Computed values

Compound; Space group; Case; Method; Average volume per atom [Å3/atom]; observed
tetragonal Sr₃Ge₂O₇; I4/mmm; -; rigid-ion Morse (force field); 12.4; -
monoclinic C₈H₇NO₂; P2₁; -; rVV10; 9.5; volume = 9.86 Å³/atom (110 K, diffraction)
ScAl6GaAs8; P3m1; -; WC; 23.5; -
In4Cd3; R-3m; at 1.5 GPa; DFT (LDA); 22.6; -